Computed values

Q: What does r2SCAN give for As2 Ca1 Cu4 (R$\bar{3}$m) (applied [0001]–[1$\bar{1}$00] shear of +4.5%)?
A: The mean density of states in a window of roughly ±0.2 eV centred on E$_{F}$ is 0.184 states/eV per atom, the energy relative to the unstrained structure is 2.237 meV per atom and the tangential stress is 1.030 GPa.

Q: What does HSEsol+SOC give for Cu1 Hf1 Nb1 Ta1 (F$\bar{4}$3m) (at the lattice parameters of HfTaNbIr)?
A: The calculated band gap is 0.00 eV.

Task: estimate the PBEsol result for Ir1 Nb3 Ru2 (P4/mmm).
Answer: lowest optical-branch frequency at the BZ center (negative for an imaginary mode) 62.15 cm-1

Q: What does WC give for As1 Co1 Zr1 (F$\bar{4}$3m)?
A: The effective mass of electrons is 2.41 m₀.

Task: estimate the GAM result for stannite-type Cu$_{2}$HgGeS$_{4}$ (+0.5% biaxial strain parallel to (110)).
Answer: cell volume per atom 21.6 Å3/atom
Experiment gives unstrained Cu2HgGeS4 (I-42m) a volume of 19.84 Å³/atom (diffraction).

Task: estimate the r²SCAN+rVV10 result for S2 Se2 Sn1 Zr1 (P$\bar{3}$m1).
Answer: cell volume per atom 24.2 Å3/atom

Q: What does PBEsol give for Cs3H2F (Fmmm)?
A: The static dielectric constant ε$_{0}$ is 10.8.

Task: estimate the optB88-vdW result for Al4 Lu1 Nb1 (F$\bar{4}$3m).
Answer: compression modulus 109 GPa

Q: What does PBEsol give for Be1 S2 Zn1 (I$\bar{4}$2d)?
A: The n$_{avg}$ (long-wavelength limit, mean over directions) is 2.402 and the double refraction (n$_{e}$ − n$_{o}$) is -0.033.

Q: What does rSCAN give for Mg2 S3 Se2 Sn3 (R$\bar{3}$m) (remark: doubtful: it includes the strain energy of another functional's geometry)?
A: The ΔH$_{f}$ is -0.81 eV per atom.

Task: estimate the HSE06+BSE result for F1 In1 Mo1 O4 (C2/m) (-3% uniaxial deformation along [001]).
Answer: electron–hole binding energy of the lowest direct excitonic state 2.165 eV, lowest dipole-allowed exciton energy 3.879 eV and 589 nm refractive index with excitonic contributions included 1.831

Q: What does BEEF-vdW give for Co2 Cu1 Hf1 (P4/mmm)?
A: The mean density of states in a window of roughly ±0.2 eV centred on E$_{F}$ is 0.845 states/eV per atom, the mean Fermi speed is 1.987 10⁵ m/s, the spin polarisation in the vicinity of the Fermi level is -79.91 % and the maximum local spin moment is 0.491 Bohr magnetons.

Q: What does MS0 give for Cd2 Cl2 P1 (C2/m)?
A: The ΔH$_{f}$ is -0.71 eV per atom.

Q: What does optPBE-vdW give for Au1 Mg1 Si2 Sr1 (F222)?
A: The cell volume per atom is 21.0 Å3/atom.

Task: estimate the r2SCAN result for Al1 Rh2 Ta1 (P4/mmm).
Answer: mean density of states in a window of roughly ±0.2 eV centred on E$_{F}$ 0.479 states/eV per atom and mean Fermi speed 6.178 10⁵ m/s

Q: What does PBEsol give for Au6 Sc1 Zr1 (P4/mmm) (remark: without LO-TO splitting)?
A: The highest Γ-point phonon frequency is 180 cm-1.

Task: estimate the r2SCAN result for Al5AsSb4 (R3m) (at 1.5 GPa).
Answer: cell volume per atom 27.5 Å3/atom

Task: estimate the PBEsol result for Al1 Cr1 H6 (R$\bar{3}$).
Answer: cell volume per atom 7.7 Å3/atom

Task: estimate the HSE06+D3(BJ) result for CS$_{2}$ (carbon disulphide) (R$\bar{3}$c) (pressure: 4 GPa).
Answer: lowest optical-branch frequency at the BZ center (negative for an imaginary mode) 28.77 cm-1

Q: What does PET-OMAD-S+D3(BJ) (machine-learned potential) give for Al1 Ga1 Hg1 Se4 (I$\bar{4}$)?
A: The compression modulus is 41 GPa.

Q: What does r2SCAN give for ordered TaTiGe$_{0.5}$Si$_{0.5}$ (P4mm) (applied [110]–[001] shear of +0.75%)?
A: The mean nearest-neighbour distance is 2.609 Å, the distance from silicon to the closest atom in its first coordination shell is 2.604 Å and the distance from Si to its farthest first-shell neighbor is 2.659 Å.

Q: What does LDA give for ordered TiPtSn$_{0.75}$Si$_{0.25}$ (P$\bar{4}$3m)?
A: The effective mass of electrons is 0.66 m₀.

Q: What does r²SCAN+SOC give for Bi1 Ga4 P3 (P$\bar{4}$3m) (remark: doubtful: the gap is so narrow that the bands may be crossed or inverted)?
A: The calculated lowest direct band-gap energy E$_{dir}$ is 0.050 eV.

Q: What does PBEsol give for In3Ga2P4Sb (Cm)?
A: The lowest optical-branch frequency at the BZ center (negative for an imaginary mode) is 53.75 cm-1.

Task: estimate the PBEsol result for FeGe (iron monogermanide) (Pm$\bar{3}$m).
Answer: cell volume per atom 11.6 Å3/atom
Experiment gives FeGe (P213) a volume of 12.89 Å³/atom (diffraction).

Task: estimate the HISS result for Li3 S3 Sc2 Te3 Y1 (P31m).
Answer: cell volume per atom 24.6 Å3/atom

Q: What does SevenNet-0 (machine-learned potential) give for Cu2MnSnSSe3 (Cm) (remark: without LO-TO splitting)?
A: The highest Γ-point phonon frequency is 251 cm-1.

Task: estimate the LDA result for ZrO$_{2}$ (zirconium oxide) (P4$_{2}$/nmc) (+2% uniaxial deformation along [001]).
Answer: energy relative to the unstrained structure 3.887 meV per atom and tension-positive uniaxial stress 6.194 GPa

Task: estimate the r2SCAN result for Cu1 Rh1 Sc1 Si1 (F$\bar{4}$3m).
Answer: mass per unit volume 7.015 g/cm^3, mean nearest-neighbour distance 2.640 Å, cell parameter a 6.098 Å and mean bond length between the Si site and its 8 nearest neighbours 2.640 Å

Task: estimate the PBEsol result for Zn6ZrO8 (Fm-3m).
Answer: m$_{h}$* (harmonic average over directions) 0.853 m₀, isotropic shear modulus μ (Hill approximation) 54.70 GPa, polycrystalline Young's modulus (Hill) 146.2 GPa, stiffness matrix element C11 199.2 GPa and stiffness matrix element C12 123.6 GPa

Task: estimate the PBEsol+DMFT result for Ga1 Nb1 Pt1 (F$\bar{4}$3m).
Answer: largest persistent d-electron local moment in the paramagnet 0.000 Bohr magnetons and largest unscreened (instantaneous) d-shell local moment 1.725 Bohr magnetons

Task: estimate the HISS result for L12 VPd$_{3}$ ([111] axis strained by +2.25%, remaining dimensions unchanged) (remark: not the ground state; doubtful; without LO-TO splitting).
Answer: highest Γ-point phonon frequency 196 cm-1